Computed values

Sn2S3O12 [R-3] / rev-vdW-DF2 / cell volume per atom 14.0 Å3/atom
GeSi<sub>4</sub>C<sub>5</sub> [Cm] / GFN1-xTB (tight binding) / longitudinal wave velocity of the polycrystalline aggregate 10.24 km/s / transverse elastic wave velocity in the polycrystal 6.089 km/s / θ<sub>D</sub>^el 890.2 K
ZrWO<sub>5</sub> [I4mm] / DFT-PBEsol / ΔH<sub>f</sub> -2.59 eV/atom
Zr<sub>5</sub>Ge<sub>3</sub> [P6<sub>3</sub>/mcm], uniaxial strain ε = +3% along [0001] / WC / average DOS within approximately ±0.4 eV of the Fermi level 0.571 states/eV per atom
CdI2-type MgI<sub>2</sub> / GW (G₀W₀@PBE) / calculated E<sub>gap</sub> 5.16 eV
Ba<sub>3</sub>Ti<sub>4</sub>Cr<sub>2</sub>O<sub>15</sub> [C2] / PBE+U / largest local spin magnetic moment μ<sub>spin</sub> 2.070 Bohr magnetons
RuCoPtAg [Pmmm], under 4.5 GPa pressure / MACE-MPA-0 (machine-learned potential) / cell volume per atom 14.2 Å3/atom
GeSi<sub>9</sub> [I-4], cell parameters taken from SnSi<sub>9</sub> / DFT-PBE (remark: without LO-TO splitting) / highest optical phonon frequency at Γ 472 cm-1
YAlO<sub>3</sub> [Cm] / DFT-PBE / reciprocal of the direction-averaged inverse hole effective mass 2.634 m₀
Ag<sub>2</sub>VO<sub>2</sub>F [P-1] / DFT (r2SCAN) / magnetization M 0.00 μ_B/atom
NbW<sub>2</sub>MoS<sub>8</sub> [P3m1] / r2SCAN+D3(BJ) / ΔH<sub>f</sub> -1.06 eV/atom
Ge4SSe3 [Pm], +2% biaxial strain in the (001) plane / DFT (LDA) / electron effective mass 0.25 m₀
In<sub>2</sub>PAs [P3m1] / B3PW91 / calculated smallest valence-to-conduction band gap at the same k-point 0.798 eV
WO3 [Pm-3m], -1.5% uniaxial strain along [001] / DFT-PBE (remark: doubtful) / electron effective mass 0.24 m₀ [experimental value: unstrained WO3 (P21/c): electron mass = 0.9 m_e (298 K, approximate value)]
TaMoN<sub>2</sub> [P-3m1] / DFT-PBE / cell volume per atom 10.4 Å3/atom
ZrTaC2 [P4/mmm] / SevenNet-l3i5 (machine-learned potential) / ΔH<sub>f</sub> -0.75 eV/atom
NbVAsP [Imm2] / vdW-DF-cx / average DOS within approximately ±0.2 eV of the Fermi level 0.329 states/eV per atom / mean magnitude of the group velocity on the Fermi surface 2.541 10⁵ m/s
Cr2F5 [C2/c], spins alternating (110) planes / DFT-PBE / largest local spin magnetic moment μ<sub>spin</sub> 3.405 Bohr magnetons / total energy with respect to the ferromagnetically initialized calculation -12.48 meV per Cr atom [experimental value: Cr2F5 (C2/c): ordered moment = 3.59 μB (for Cr, the larger of two sites', assigned to Cr²⁺, at 2 K, by neutron diffraction, on a powder)]
ZrS<sub>2</sub> [P6<sub>3</sub>/mmc] / DFT-PBEsol (remark: doubtful) / average DOS within approximately ±0.2 eV of the Fermi level 0.201 states/eV per atom
Cs2HfBr3I3 [R3m] / DFT-PBEsol / ΔH<sub>f</sub> -1.66 eV/atom
GeSiC<sub>2</sub> [P3m1], (11-20) biaxial strain, ε<sub>∥</sub> = +3.6%, ε<sub>⊥</sub> = 0 / hybrid DFT (HSE06) / calculated smallest valence-to-conduction band gap at the same k-point 4.219 eV
WNiGe [P4/nmm] / MACE-MPA-0 (machine-learned potential) (remark: without LO-TO splitting) / highest optical phonon frequency at Γ 308 cm-1
Ti<sub>2</sub>Mo<sub>2</sub>CN<sub>3</sub> [P3m1] / WC (remark: doubtful) / magnetization M 0.12 μ_B/atom
Sr2HfRuO6 [C2/m], +2% biaxial strain in the (001) plane / DFT-PBE / cell volume per atom 13.4 Å3/atom